First-principles data

Experimentally, Ba5Nb4O15 (P-3m1) has a band gap of 3.78 eV (powder, diffuse reflectance). We ran SCAN+rVV10 on hexagonal perovskite Ba5Nb4O15 and found that its theoretical widest gap near the Fermi level is 3.191 eV and its theoretical gap between filled and empty levels is 3.191 eV.